RuAl₂ (Fddd)
functional: HSEsol
computed widest gap near the Fermi level: 0.599 eV
computed gap between filled and empty levels: 0.599 eV
observed: band gap 0.3 eV (polycrystal, 95% dense, Arrhenius fit of resistivity above 500 K)

La₂GeS₅ (Pbam), neutral Sᵢ, 32-atom host supercell
functional: hybrid DFT (HSE06)
computed widest gap near the Fermi level: 0.627 eV
computed gap between filled and empty levels: 0.627 eV

Cd5ZnS4Se2 (P3m1), neutral S vacancy (site 4 of 4), 36-atom cell
functional: DFT (PBEsol)
computed widest gap near the Fermi level: 0.732 eV
computed gap between filled and empty levels: 0.732 eV

Mg3Cd2Zn3O8 (Cm)
functional: GW (G0W0 from r2SCAN)
computed widest gap near the Fermi level: 1.915 eV
computed gap between filled and empty levels: 1.915 eV

Tl₂MnSnTe₄ (I-42m), Mg_Tl, 1 in every 8 substituted
functional: hybrid DFT (HSE06)
remark: not the ground state
computed widest gap near the Fermi level: 0.493 eV
computed gap between filled and empty levels: 0.493 eV
net spin moment of the cell: 19 μB
largest spin moment on one atom: 4.635 μB

YFBr₂, neutral V_Br in a sheet, 36-atom host supercell
functional: HSE12s
computed widest gap near the Fermi level: 4.372 eV
computed gap between filled and empty levels: 0.651 eV
net spin moment of the cell: 1 μB
largest spin moment on one atom: 0.383 μB

rhombohedral ScF₃ (R-3c)
functional: hybrid DFT (HSE06)
computed widest gap near the Fermi level: 8.892 eV
computed gap between filled and empty levels: 8.892 eV

SrCa8Sb6 (R-3), neutral Sb vacancy, 30-atom cell
functional: DD-RSH-CAM
computed widest gap near the Fermi level: 0.603 eV
computed gap between filled and empty levels: 0.355 eV
net spin moment of the cell: 1 μB
largest spin moment on one atom: 0.097 μB

AgIn₅S₄Se₄ (P-42m)
functional: GW (G0W0 from r2SCAN)
computed widest gap near the Fermi level: 1.078 eV
computed gap between filled and empty levels: 1.078 eV

Fr₄AuBr₃ (Cmmm), Zn_Au, 1 in every 4 substituted
functional: RS-DDH
computed widest gap near the Fermi level: 2.966 eV
net spin moment of the cell: 1 μB
largest spin moment on one atom: 0.088 μB

W3Se2Te4 (P-6m2), Cl substituting for Te (site 1 of 2), 1 in 16
functional: hybrid DFT (HSE06)
computed widest gap near the Fermi level: 0.294 eV
computed gap between filled and empty levels: 0.000 eV

In₃Ga₄AlAs₈ (Amm2), neutral Al_In (site 1 of 3), 32-atom host supercell
functional: DFT (r2SCAN)
computed widest gap near the Fermi level: 0.700 eV
computed gap between filled and empty levels: 0.700 eV

Zn₃Mo₂O₉ (P2₁/m), Te_Mo (site 2 of 2), 1 in every 4 substituted
functional: hybrid DFT (HSE06)
computed widest gap near the Fermi level: 3.807 eV
computed gap between filled and empty levels: 3.807 eV

HfZr₃O₈ (C222), neutral V_Zr (site 1 of 2), 36-atom host supercell
functional: r2SCAN+D3(BJ)
computed widest gap near the Fermi level: 3.165 eV
computed gap between filled and empty levels: 0.928 eV

Na2CaPbCl6 (R3), S substituting for Cl (site 2 of 2), 1 in 18
functional: DFT (r2SCAN)
computed widest gap near the Fermi level: 3.313 eV
computed gap between filled and empty levels: 0.998 eV

cinnabar HgTe, Ge_Hg, 1 in every 12 substituted
functional: LDA+U
computed widest gap near the Fermi level: 0.527 eV
computed gap between filled and empty levels: 0.527 eV
observed: undoped HgTe (F-43m): band gap 0 eV (a semimetal, at an unstated temperature)

GaAl₄P₄As (Cm), neutral Gaᵢ, 30-atom host supercell
functional: DFT-LDA
computed widest gap near the Fermi level: 0.963 eV
computed gap between filled and empty levels: 0.000 eV

Ga2AlN3 (C2221), neutral H interstitial, 48-atom cell
functional: rVV10
computed widest gap near the Fermi level: 2.443 eV
computed gap between filled and empty levels: 0.000 eV
observed: Ga2AlN3 (alloy, P63mc): band gap 4.09 eV (film, photoluminescence peak)

Mg₃Cd₃S₂Te₄ (P1)
functional: AK13
computed widest gap near the Fermi level: 2.605 eV
computed gap between filled and empty levels: 2.605 eV

chalcopyrite CuAlSe₂ (I-42d), Mn_Al, 1 in every 8 substituted
functional: DFT (PBEsol)
computed widest gap near the Fermi level: 0.758 eV
computed gap between filled and empty levels: 0.000 eV
observed: undoped CuAlSe2 (chalcopyrite, I-42d): band gap 2.7 eV (direct)

Pb₆SSeTe₄ (P1), neutral Sᵢ, 36-atom host supercell
functional: hybrid DFT (HSE06)
computed widest gap near the Fermi level: 0.808 eV
computed gap between filled and empty levels: 0.808 eV

InAsS₃ (Pnma), Bi_As, 1 in every 8 substituted
functional: DD-RSH-CAM
computed widest gap near the Fermi level: 1.722 eV
computed gap between filled and empty levels: 1.722 eV

cubic CaSiO3 perovskite (Pm-3m)
functional: GW (G0W0 from HSE06)
computed widest gap near the Fermi level: 7.021 eV
computed gap between filled and empty levels: 7.021 eV

Ba₃SiO₅ (I4/mcm), Re_Si, 1 in every 4 substituted
functional: hybrid DFT (HSE06)
computed widest gap near the Fermi level: 1.902 eV
computed gap between filled and empty levels: 1.902 eV
net spin moment of the cell: 1 μB
largest spin moment on one atom: 0.733 μB